DFT results

monoclinic BiTeSe (C2/m, #12) / r²SCAN (remark: doubtful) / electron effective mass m* 0.19 mₑ
fluorite-type SrCl2 (Fm-3m), +2.4% biaxial strain in the (111) plane, other dimensions held / HSE03 / calculated band gap E_g 6.17 eV; vs experimental value: unstrained SrCl2 (Fm-3m): band gap = 7.5 eV (Cl K and L2)